Calculated properties

AlGa3InSb5 (R3m) by HSE06 hybrid DFT => theoretical bandgap 0.44 eV
lithium hexafluoroplumbate(IV) (P-31m) by vdW-DF2 => frequency of the lowest Γ-point optical mode (negative values denote imaginary frequencies) 127.5 cm^-1
Au2ScLuO6 (P2/m) by HSE06 hybrid DFT => theoretical minimum vertical band gap 2.122 eV
Hf4CB3 (P4/mmm) by MACE-MPA-0 (machine-learned potential) => formation energy from the elements -0.56 eV atom⁻¹
Au2BaO4 (I41/a), under uniaxial strain of +1.2% in the [001] direction by r2SCAN+D3(BJ)-ATM => volume 15.3 Å³/atom [experiment: unstrained Au2BaO4 (I41/a): volume 15.14 Å³/atom (diffraction)]
ZrSi2C3 (Imm2) by HSE06 hybrid DFT (remark: without LO-TO splitting) => highest-frequency Γ mode without LO–TO splitting 812 cm^-1
Li3Au3HF5 (Cm) by r2SCAN meta-GGA => volume 12.0 Å³/atom
Al2IrRu3Ti2 (P4/mmm) by r2SCAN meta-GGA => electronic DOS in a window of about ±0.2 eV centered on the Fermi energy 0.281 states/eV per atom
Zr5TaC2N4 (P-6m2) by r2SCAN+SOC => volume 12.1 Å³/atom
CuPtLa2 (Amm2), -2.4% (100) biaxial strain by DFT (PBEsol) => electronic DOS in a window of about ±0.2 eV centered on the Fermi energy 0.926 states/eV per atom, avg. Fermi velocity vF 3.650 10⁵ m/s, total energy per atom referenced to zero strain 6.944 meV/atom, avg. in-plane stress (+ = tension) -1.899 GPa
Hg2MgTe3 (Imm2), pressure: 6 GPa by HSE06 hybrid DFT => unit cell dimension a 4.479 Å, lattice constant b 13.31 Å, c lattice constant 6.229 Å, ρ 7.227 g/cm^3, mean NN distance 2.697 Å, min. Hg–1NN distance 2.736 Å
gallium(III) antimonide (Cmc21) by MACE-MPA-0 (machine-learned potential) => frequency of the highest optical mode at Γ in the computed cell 202.7 cm^-1
NbTa2AsB2 (Amm2) by DFT-LDA => volume 13.9 Å³/atom
Be4NaP3 (R-3m) by DFT (PBEsol) => θD from the mean sound velocity 652.1 K
CuAuAg4 (C2/m) by r2SCAN+D3(BJ)+SOC => theoretical bandgap 0.00 eV
Cd3BeSe2Te2 (Pmm2), at the lattice parameters of BeHg3Se2Te2 by r2SCAN meta-GGA => frequency of the lowest Γ-point optical mode (negative values denote imaginary frequencies) 30.80 cm^-1
HfO2 (P42/nmc) by PET-OMat-S (machine-learned potential) => volume 11.2 Å³/atom [experiment: HfO2 (P21/c): volume 11.53 Å³/atom (diffraction)]
Li2BaSrSb2 (P-3m1) by PET-OMAD-S+D3(BJ) (machine-learned potential) => Hill shear modulus 27.77 GPa, aggregate Young's modulus Y (VRH) 65.44 GPa, C11 82.01 GPa, C12 13.39 GPa, C13 22.36 GPa, C33 38.72 GPa
VF2Cl2 (P2/c), at 4.5 GPa by r2SCAN+rVV10 => net spin moment 0.20 μB per atom
chalcopyrite ZnSiSb2 by PET-OMAD-S (machine-learned potential) (remark: without LO-TO splitting) => highest-frequency Γ mode without LO–TO splitting 336 cm^-1
Sr3Ca3As4P2 (P-62m), at the lattice parameters of Ba3Sr3As4P2 by HISS => theoretical bandgap 0.61 eV
indium mononitride (F-43m), -1.2% (001) biaxial strain by PET-OMAD-S+D3(BJ) (machine-learned potential) => mean phonon thermal conductivity κph at a temperature of 300 K 101.2 W m-1 K-1, κL perpendicular to c at 300 K 99.02 W m-1 K-1, c-axis lattice thermal conductivity at 300 K 105.6 W m-1 K-1, lattice thermal conductivity (κxx + κyy + κzz)/3 at 300 K with one isotope per element 102.2 W m-1 K-1 [experiment: unstrained InN (P63mc): thermal conductivity 1.2 W/(cm K); unstrained InN (wurtzite, P63mc): thermal conductivity 1 W/(cm K) (300 K)]
LaYInGe (Amm2) by HSEsol+SOC => volume 27.0 Å³/atom
Pt3Ir (Pmmm) by vdW-DF-C09 => electronic DOS in a window of about ±0.2 eV centered on the Fermi energy 1.553 states/eV per atom, avg. Fermi velocity vF 3.152 10⁵ m/s